## HfTiN [No. 65], +1.5% (001) biaxial strain
PBEsol results
atomic volume: 14 Å³ per atom

## Sb2Te3 [No. 166], uniaxial strain ε = +0.75% along [11-20]
LDA results
remark: without LO-TO splitting
highest phonon wavenumber at q = 0 (without LO–TO splitting): 166 1/cm
experiment: unstrained Sb2Te3 (rhombohedral, R-3m): highest zone-centre phonon 165 cm⁻¹ (Raman spectroscopy)

## CoAu3AgCd3 [No. 99], uniaxial strain ε = -0.8% along [001]
PBE results
atomic volume: 18 Å³ per atom

## InGaO3 [No. 148], uniaxial ε_[0001] = +1.6%, ε⊥ = 0
PBEsol results
mean distance to the closest neighbouring atom: 1.995 Å
minimum first-shell distance around Ga: 1.967 Å
longest Ga–neighbour distance in the first coordination sphere: 2.075 Å

## ScNbO4 [No. 115], lattice fixed to that of YNbO4
PBE results
computed direct band gap: 1.885 eV
experiment: unstrained ScNbO4 (monoclinic wolframite-type, P2/c): band gap 4.8 eV (powder, UV-vis diffuse reflectance)

## Ta3Nb4N7 [No. 139], ordered I4/mmm structure with 38% unlike-atom pairs
WC results
remark: doubtful: it includes the strain energy of another functional's geometry
E_form: -1.3 eV/atom

## RuCu2Co2 [No. 139]
MACE-MPA-0 (machine-learned potential) results
atomic volume: 12 Å³ per atom

## beta-Mg3As2 [P-3m1], +1% biaxial strain in the (10-10) plane
revTPSS results
direction-averaged hole mass mh (harmonic mean): 0.195 m₀
E(ε) − E(0): 1.129 meV per atom
average of the two in-plane principal stresses (tension taken as positive): 0.846 GPa

## WTeSe6 [No. 148]
PBE results
atomic volume: 25 Å³ per atom

## Pb2Si [No. 44], pressure: 4 GPa
LDA results
N(E) within ~0.2 eV of EF: 0.098 states/eV per atom

## MnO [R-3m]
PBE results
atomic volume: 11 Å³ per atom
experiment: MnO (Fm-3m): volume 10.97 Å³/atom (diffraction)

## BaFe2TiO6 [R3], on the lattice of BaFe2HfO6
PBE results
computed band gap Eg: 1.0 eV

## HfTa4C5 [No. 12], uniaxial strain ε = -0.8% along [010]
PET-MAD-S 1.6 (machine-learned potential) results
atomic volume: 11 Å³ per atom

## ordered W0.5Mo0.5Te2 [No. 8]
rev-vdW-DF2 results
lattice parameter a: 14.27 Å
b-axis lattice constant: 3.557 Å
unit-cell parameter c: 6.161 Å
D_calc: 8.483 g cm⁻³
mean distance to the closest neighbouring atom: 2.740 Å
conventional unit-cell parameter β: 98.28 degrees

## NaBiO2 [No. 99]
HSE06@PBE results
computed band gap Eg: 2.0 eV

## Y3In5N8 [No. 35]
PET-MAD-S 1.6+D3(BJ) (machine-learned potential) results
atomic volume: 13 Å³ per atom

## ordered MnS0.5Te0.5 [No. 187], shear strain of +1.2% between the [11-20] and [0001] directions
PBE results
mean distance to the closest neighbouring atom: 2.623 Å
minimum first-shell distance around Te: 2.818 Å
longest Te–neighbour distance in the first coordination sphere: 2.824 Å

## Au2ZnSiSe4 [No. 82]
LDA results
E_form: -0.2 eV/atom

## ordered Sc0.5Ga0.5N [No. 12]
GLLB-SC results
remark: doubtful
direction-averaged hole mass mh (harmonic mean): 0.492 m₀

## NaGaOSe [Pmm2], at 2 GPa
PBE+D3(BJ) results
N(E) within ~0.2 eV of EF: 0.293 states/eV per atom

## Tl2Te5 [I4/m]
PBEsol results
lowest optical phonon frequency at Γ (imaginary shown as negative): 12.14 1/cm

## LaFe4P12 [No. 204]
PBE results
lattice parameter a: 7.828 Å
D_calc: 5.081 g cm⁻³
mean distance to the closest neighbouring atom: 2.296 Å
experiment: a = 7.834 Å (single crystal, 300 K, synchrotron X-ray azimuthal scan), density 5.08 g/cm³ (X-ray density, X-ray diffraction)

## In3Na5O4 [No. 25]
PBE results
E_form: -1.0 eV/atom

## spinel MnIn2O4, -1.5% (001) biaxial strain
HSE06 results
computed direct band gap: 2.099 eV
maximum site-projected spin moment: 4.137 μB